Simulation summary

Crystal; Space group; Case; Theory; Remark; Result; expt.
Sc2MnO; R3m, No. 160; -; DFT-PBEsol; -; volume 14.2 Å³ per atom; -
InHf2N; P6_3/mmc, No. 194; -; DFT-PBEsol; -; resistivity at 300 K 23.1 μΩ cm; -
WNbSe2Te2; P3m1, No. 156; -; rVV10; -; lowest optical phonon at the zone centre (negative if imaginary) 18.97 cm⁻¹; -
MoTa5; C2/m, No. 12; on the lattice of V5Mo; r2SCAN+rVV10; -; density of states within about 0.2 eV of the Fermi level 0.804 states/eV per atom; -
AlAcLi2TeSe2S; P1, No. 1; -; mBJ; doubtful; mean electron effective mass 0.90 electron masses; -
ordered ZnS0.8Se0.2; Imm2, No. 44; -; N12; -; theoretical smallest direct gap 2.083 eV; -
MnCrCaP2; I-4m2, No. 119; -; MACE-MPA-0 (machine-learned potential); doubtful: it relaxed to a cell whose proportions differ from the given one's by over 8%; lowest optical phonon at the zone centre (negative if imaginary) 137.0 cm⁻¹; -
ordered Ba0.5Ca0.5AgSn; Imm2, No. 44; -; DFT-PBEsol; -; "density of states within about 0.2 eV of the Fermi level 0.368 states/eV per atom; shear modulus (Hill average) 24.94 GPa; Young's modulus (Hill average) 63.97 GPa; Poisson's ratio (Hill average) 0.282; longitudinal speed of sound in a polycrystal 3.526 km/s; transverse speed of sound in a polycrystal 1.942 km/s"; -
Mo2W; Fd-3m, No. 227; -; DFT-PBEsol; -; formation energy 0.39 eV per atom; -
Ni2TiSi2; I4/mmm, No. 139; -; LDA (VWN); -; density of states within about 0.2 eV of the Fermi level 0.775 states/eV per atom; -
InGa2Al3Sb6; P3m1; -1% biaxial strain in the (11-20) plane; DFT-r2SCAN; -; strain normal to the (11-20) plane 0.617 %; -
CdGa2Se2Te2; C2; -; DFT-PBEsol; -; formation energy -0.45 eV per atom; -
Na5CuSb2; R-3m; -; DFT (LDA); doubtful; mean electron effective mass 0.39 electron masses; -
ordered CdS0.5Se0.5; P-4m2, No. 115; +4.5% biaxial strain in the (110) plane; DFT-HSE06; -; theoretical band gap 1.50 eV; -
Si3C; C2/m; -; DFT-r2SCAN; -; density of states within about 0.2 eV of the Fermi level 0.183 states/eV per atom; -
SnSi3CGe3; P3m1, No. 156; -; AM05; -; density of states within about 0.2 eV of the Fermi level 0.056 states/eV per atom; -
TaBiPbBaO6; Cm, No. 8; -; DFT-PBEsol; -; formation energy -2.20 eV per atom; -
Sr3CaPt4Ga2; C2; -; r2SCAN+SOC; -; volume 23.0 Å³ per atom; -
Nd3SiN; Pm-3m, No. 221; -; LDA+U; -; volume 22.0 Å³ per atom; -
wolframite-type MgWO4; P2/c; +2% biaxial strain in the (001) plane; DFT-HSE06; without LO-TO splitting; highest zone-center phonon frequency 926 cm⁻¹; unstrained MgWO4 (P2/c): highest zone-centre phonon = 917 cm⁻¹ (Raman spectroscopy)
Ag2Cu2TiTe4; I-42m; +1.5% biaxial strain in the (001) plane; DFT-HSE06; -; strain normal to the (001) plane -1.498 %; -
In2B2N2SbAs; Cm, No. 8; -; optB88-vdW; -; theoretical band gap 0.00 eV; -
InScSe2; Amm2, No. 38; on the lattice of PrInSe2; DFT-PBEsol; without LO-TO splitting; highest zone-center phonon frequency 204 cm⁻¹; -
Zn4OTe3; P-43m, No. 215; +1.5% biaxial strain in the (001) plane; optB88-vdW; -; volume 24.8 Å³ per atom; -